Formula	Space group	System	Method	Remark	Result	experiment
CdMn2TiO6	R3, #146	-	r²SCAN	-	atomic volume 11 Å³ per atom	-
RuRhGa2	P4/mmm, #123	-	r²SCAN	-	density of states within about 0.2 eV of the Fermi energy 0.296 states/eV per atom; average Fermi velocity 7.191 10⁵ m/s; polarization-averaged intraband plasma energy 5.818 eV; free-carrier plasma energy in the ab plane 5.885 eV; c-axis Drude plasma frequency 5.681 eV; ⟨ρλ⟩ (orientational average) 11.85 10⁻¹⁶ Ω m²	-
At2I	C2	-	LDA	without LO-TO splitting	highest-frequency Γ mode without LO–TO splitting 131 1/cm	-
CsIrTe2	P6_3/mmc, #194	-	HSE06	-	enthalpy of formation -0.7 eV per atom	-
PdIn2	I4/mcm	-	HSE06	-	atomic volume 21 Å³ per atom	-
Ca3PIBr2	P4/mmm, #123	-	r2SCAN+D3(BJ)+SOC	-	enthalpy of formation -2.0 eV per atom	-
Cu2SiSTeSe	P2_1, #4	-	PET-MAD-S 1.6 (machine-learned potential)	without LO-TO splitting	highest-frequency Γ mode without LO–TO splitting 417 1/cm	-
WMoSn	I4/mmm, #139	+0.5% biaxial strain in the (001) plane	HSE06	-	theoretical energy band gap 0.0 eV	-
K2CdSnBr6	R3, #146	-	GGA-PBEsol	-	conduction-band effective mass 0.39 m_e	-
BaSr5S2Se4	Cm, #8	-	HSE06	-	theoretical energy band gap 3.1 eV	-
CsRbSe	P4_2/mmc, #131	-	GGA-PBEsol	-	conduction-band effective mass 0.32 m_e	-
ScAl3N4	Amm2, #38	at 10 GPa	r²SCAN	-	longest Al–neighbour distance in the first coordination sphere 1.932 Å; dilatation ΔV/V -4.712 %	-
B2AlP2As	I-4m2, #119	-	MN15-L	-	theoretical direct gap Eg,dir 1.128 eV	-
NaAlSeS	C2, #5	-	LDA	doubtful: it relaxed to a cell whose proportions differ from the given one's by over 8%	theoretical energy band gap 2.9 eV	-
NaGaAs	C2/m, #12	-3% biaxial strain in the (001) plane	LDA	-	total energy per atom referenced to zero strain 10.39 meV/atom; average in-plane normal stress (+ tensile, − compressive) -2.608 GPa	-
La2InSn	P4/mmm, #123	on the lattice of La2InGa	r²SCAN	-	mean NN distance 3.342 Å; ⟨d⟩ from the Sn site to its 8 NNs 3.336 Å	-
Cs2CuInCl6	Fm-3m, #225	-	PET-OMAD-S (machine-learned potential)	without LO-TO splitting	highest-frequency Γ mode without LO–TO splitting 246 1/cm	-
Ba2Sr2Ti2Se7S	P1, #1	-	HSE06	-	maximum zone-centre phonon frequency ω_max of the modelled cell 446.6 1/cm; energy of mixing ΔE_mix (reference states: BaSrTiS4 and BaSrTiSe4, both in space group P21/m) -1.637 meV/atom	-
Ni3Zn3Ge	R-3m, #166	-	WC	doubtful	density of states within about 0.2 eV of the Fermi energy 0.502 states/eV per atom	-
AlBAs2	P-4m2, #115	+1% biaxial strain in the (001) plane	AM05	-	theoretical direct gap Eg,dir 0.610 eV	-
VWCN	Pmn2_1, #31	-	GGA-PBEsol	-	Debye temperature from elastic constants 755.6 K	-
Fe3Ge	Fm-3m	-1.2% uniaxial strain along [111]	r²SCAN	-	cell parameter a 5.743 Å; crystal density 8.423 g/cm^3; mean NN distance 2.460 Å; shortest bond length from Fe to its first coordination sphere 2.459 Å; longest Fe–neighbour distance in the first coordination sphere 2.496 Å; mean ε_trans 0.357 %	Fe3Ge (Fm-3m): a = 5.77 Å (nanostructure, HAADF-STEM)
Nb2Ag	I4/mmm	-	PET-OMAD-S (machine-learned potential)	doubtful: the cell is unstable against strain in DFT	elastic modulus C11 264.4 GPa; elastic modulus C12 90.38 GPa; elastic modulus C13 125.2 GPa; elastic modulus C33 208.5 GPa; elastic modulus C44 66.49 GPa	-
Zr3MoAu2	P4/mmm, #123	on the lattice of Zr3MoRh2	r²SCAN	-	bulk resistivity × MFP, c direction 11.71 10⁻¹⁶ Ω m²	-